When Sn3Ge2Si3 (P3m1) (at 3 GPa) is calculated with MACE-MPA-0 (machine-learned potential), the volume is 25.1 Å³/atom.

Measurements on unstrained FeNi (P4/mmm) find a volume of 11.49 Å³/atom (diffraction). When L10 FeNi (-1.5% uniaxial deformation along [100]) is calculated with GGA-PBEsol (remark: not the ground state), the volume is 10.5 Å³/atom.

When C3H12InN (R3m) is calculated with rev-vdW-DF2, the volume is 10.6 Å³/atom.

When SnPbSeTe (Pmm2) (under biaxial strain of -1.2% in the (001) plane) is calculated with SOGGA, the volume is 28.8 Å³/atom.

We ran HSE on PbNa2F2I4 (I4/mmm) and found that its volume is 32.3 Å³/atom.

We ran GGA-PBEsol on FeRuSc2O6 (P4/mmm) (remark: doubtful) and found that its volume is 10.5 Å³/atom.

We ran SevenNet-l3i5 (machine-learned potential) on Rb3SbBr6 (Fm-3m) (at 1.5 GPa) and found that its volume is 40.6 Å³/atom.

We ran MACE-MPA-0 (machine-learned potential) on AuY3 (Cmcm) and found that its volume is 28.5 Å³/atom.

We ran r²SCAN on AuAgLi8Br6 (Immm) and found that its volume is 20.3 Å³/atom.

We ran rev-vdW-DF2 on AlBNSb (P3m1) and found that its volume is 15.0 Å³/atom.

When Pt2ZrLi (P4/mmm) is calculated with GGA-PBEsol, the volume is 15.8 Å³/atom.

When tetragonal strontium tungsten oxide (under biaxial strain of -3.6% in the (110) plane) is calculated with GGA-PBEsol, the volume is 13.8 Å³/atom.